[r2SCAN] RbAgCuBr4 in I-4m2: calculated band-gap energy = 0.00 eV
[PBEsol] Ta2Mo in Fmmm, lattice parameters set to W2Mo values: calculated band-gap energy = 0.00 eV
[HSE06@PBE] Na2AuP in Cmcm, +1% uniaxial strain along [001]: calculated band-gap energy = 0.81 eV
[HSE06@PBE] BaPb2Sn3O9 in P4/mmm, +3% biaxial strain parallel to (001): calculated band-gap energy = 1.93 eV
[GLLB-SC] SiO2 in C2/c, -3% [010] uniaxial strain: calculated band-gap energy = 9.99 eV [experiment: unstrained SiO2 (hexagonal, P3121): band gap = 8.9 eV (direct)]
[HSE06@PBE] Na2CaOF2 in P4/mmm, +0.5% biaxial strain in the (001) plane: calculated band-gap energy = 3.78 eV
[PBE0@PBE] Sr2BiTaO6 in I4/m: calculated band-gap energy = 4.41 eV
[HSE06@PBE] Bi2Se2Te, ultrathin sheet: calculated band-gap energy = 1.34 eV
[GW (G0W0@PBEsol)] CaBe2As2 in P-3m1, +2% uniaxial strain along [0001], other dimensions held: calculated band-gap energy = 1.44 eV
[PBEsol] CaY in Pm-3m, -3% [110] uniaxial strain: calculated band-gap energy = 0.00 eV
[GLLB-SC] GeSi3O8 in Cmmm, +1% biaxial strain parallel to (001): calculated band-gap energy = 6.28 eV
[LDA] Cd4ZnSe5 in Imm2: calculated band-gap energy = 0.31 eV
[HSE06] spinel CdCr2S4, +1% equibiaxial strain in (001), other strain components zero: calculated band-gap energy = 1.98 eV [experiment: unstrained CdCr2S4 (spinel, Fd-3m): optical gap = 1.57 eV (absorption edge)]
[HSE06@PBE] 3R-MoSe2 in R3m: calculated band-gap energy = 1.31 eV [experiment: MoSe2 (3-layer polytype, R3m): optical gap = 1.51 eV (nanostructure, 2 layers, photoluminescence)]
[PBEsol] TlSrHg2 in Fm-3m: calculated band-gap energy = 0.00 eV
[r2SCAN+D3(BJ)] Mo3NbS5Se3 in P3m1: calculated band-gap energy = 0.00 eV